Task: estimate the GGA-PBEsol result for monoclinic Co3Ni3S3Sn4Te (Cm) (uniaxial [010] strain of -2.4%, laterally clamped).
Answer: avg. NN distance rNN 2.306 angstrom, minimum first-shell coordination distance d_min of Sn 2.618 angstrom and maximum first-shell bond length around tin 3.277 angstrom

Q: What does PBE+SOC give for a sheet of WTe2 (+0.75% biaxial strain in its plane)?
A: The electron affinity χ is 3.77 eV.

Q: What does PBE0@PBE give for orthorhombic CGe2O6 (C222)?
A: The calculated direct band gap is 6.271 eV.

Q: What does GGA-PBEsol give for cubic tricesium antimonide (uniaxial [110] strain of +2.4%)?
A: The hole conductivity effective mass (directional harmonic mean) is 0.601 m_e, the strain energy per atom is 0.983 meV atom⁻¹ and the uniaxial tensile stress (negative in compression) is 0.302 GPa.

Task: estimate the GGA-PBEsol result for fcc copper.
Answer: lattice parameter along the a axis 3.564 angstrom, mass per unit volume 9.322 g/cc and avg. NN distance rNN 2.520 angstrom
As measured, Cu (Fm-3m) has a = 3.61 Å (cubic) and a density of 8.94 g/cm³ (fcc).

Q: What does PET-OMat-S (machine-learned potential) give for orthorhombic GePt4Si3 (Cmc21)?
A: The average volume per atom is 15.7 Å^3/atom.

Q: What does GGA-PBEsol give for Mg5AgAuZn5 (Pm) (-1.5% biaxial strain in the (010) plane)?
A: The maximum first-shell bond length around zinc is 3.076 angstrom and the out-of-plane strain normal to (010) is 2.114 %.

Task: estimate the HSE06@PBE result for cristobalite-like boron orthophosphate ((001)-plane biaxial strain: +0.75%).
Answer: calculated band gap 9.54 eV

Task: estimate the rev-vdW-DF2 result for tetragonal GePbSe4Zn (I-4) (same cell size and shape as PbZnSiSe4).
Answer: calculated band gap 0.61 eV

Task: estimate the GGA-PBE result for GeSi7 (P-4m2).
Answer: lattice parameter along the a axis 3.892 angstrom, unit-cell parameter c 10.98 angstrom, mass per unit volume 2.688 g/cc and avg. NN distance rNN 2.376 angstrom

Q: What does PBE+D3(BJ) give for orthorhombic nickel(IV) oxide (Cmcm) (same cell size and shape as CuO2)?
A: The avg. NN distance rNN is 1.852 angstrom and the avg. NN distance at the Ni site (4 neighbors) is 1.863 angstrom.

Q: What does rSCAN give for Ti5V3Si8 (Cmmm) (+3% uniaxial strain along [001])?
A: The calculated band gap is 0.00 eV.

Q: What does GGA-PBE give for Ag2ZnSnS4 (Pmn21) (remark: doubtful: it includes the strain energy of another functional's geometry)?
A: The formation energy is -0.38 eV per atom.

Task: estimate the rVV10 result for ReNa2Cl6 (R-3) (remark: not the ground state; doubtful).
Answer: conduction-band effective mass 2.00 m_e

Task: estimate the GGA-PBEsol result for trigonal C5Si7 (P3m1).
Answer: lattice parameter along the a axis 3.127 angstrom, unit-cell parameter c 16.58 angstrom, mass per unit volume 3.034 g/cc, avg. NN distance rNN 1.854 angstrom, minimum first-shell coordination distance d_min of Si 1.883 angstrom and maximum first-shell bond length around silicon 1.927 angstrom

Q: What does SevenNet-l3i5 (machine-learned potential) give for orthorhombic Ba4O10Ti3 (Cmce) (uniaxial [010] strain of -1.5%)?
A: The average volume per atom is 14.3 Å^3/atom.

Task: estimate the LDA result for tetragonal Cr2Li3Zn3 (P4mm).
Answer: total magnetic moment per atom 0.95 Bohr magnetons per atom

Task: estimate the GGA-PBEsol result for hexagonal AlC4Hf6Si (P-6m2).
Answer: mass per unit volume 11.06 g/cc, avg. NN distance rNN 2.358 angstrom, lattice parameter along the a axis 3.272 angstrom, unit-cell parameter c 19.02 angstrom and mean first-shell distance ⟨R⟩ for the Hf site 2.282 angstrom

Task: estimate the MACE-MPA-0 (machine-learned potential) result for tetragonal AlCuTi2 (P4/mmm).
Answer: VRH shear modulus G 51.50 GPa, VRH Young's modulus 134.8 GPa, second-order elastic constant C11 150.0 GPa, second-order elastic constant C12 90.20 GPa, second-order elastic constant C13 103.3 GPa and second-order elastic constant C33 167.3 GPa

Task: estimate the PBE0+D3(BJ)-ATM result for rhombohedral Hg4S5Zn (R3m) ((10-10)-plane biaxial strain: -2.4%).
Answer: calculated band gap 1.24 eV

Q: What does GGA-PBEsol give for W2MoGeSi5 (Cm)?
A: The average volume per atom is 13.6 Å^3/atom.

Q: What does GGA-PBEsol give for rhombohedral C2HfZr (R-3m) ((0001)-plane biaxial strain: -3.6%)?
A: The out-of-plane strain normal to (0001) is 2.138 %.

Q: What does HSE06@PBE give for SnSb2O6 (R3) (+1% uniaxial strain along [11-20])?
A: The calculated direct band gap is 3.085 eV.

Q: What does SevenNet-l3i5+D3(BJ) (machine-learned potential) give for rhombohedral AlInO3 (R32)?
A: The lowest q = 0 optical phonon frequency ν_opt (minus sign if imaginary) is 147.3 1/cm.

Q: What does SCAN give for rhombohedral Al3GaS6 (R3) (remark: doubtful: it includes the strain energy of another functional's geometry)?
A: The formation energy is -1.10 eV per atom.

Q: What does HSE give for tetragonal Si7Sn (P-4m2) (same cell size and shape as GeSi7) (remark: doubtful: the step to a band edge, which was taken from another method's bands, may not hold here)?
A: The calculated direct band gap is 0.854 eV.

Task: estimate the GGA-PBE result for monoclinic Al6NbTa (C2) (remark: doubtful: it includes the strain energy of another functional's geometry).
Answer: energy per atom referenced to the C2/m-ordered phase with 50% unlike pairs -0.105 meV atom⁻¹

Q: What does HSEsol give for a sheet of bismuth(III) chloride (same cell size and shape as YCl3)?
A: The ionization potential (IP) is 8.39 eV.

Q: What does GGA-PBEsol give for tetragonal lutetium nickel borocarbide (I4/mmm) ((110)-plane biaxial strain: +1.2%)?
A: The average DOS within approximately ±0.2 eV of the Fermi level is 0.488 states/eV per atom, the strain energy per atom is 3.812 meV atom⁻¹ and the direction-averaged in-plane stress σip (positive for tension) is 5.091 GPa.

Task: estimate the PET-OMat-S (machine-learned potential) result for wurtzite ZnS (P63mc) (-2.4% biaxial strain in the (11-20) plane).
Answer: average volume per atom 19.7 Å^3/atom
As measured, unstrained ZnS (P63mc) has a volume of 19.81 Å³/atom (diffraction).

Task: estimate the AM05 result for orthorhombic AlFe3Ni3Sb (Amm2) ((001)-plane biaxial strain: -1.5%).
Answer: calculated band gap 0.00 eV

Task: estimate the PBE+D3(BJ) result for trigonal Mo4S3Se5 (P3m1) (P3m1 atomic arrangement with 30% mixed pairs).
Answer: formation energy -0.80 eV per atom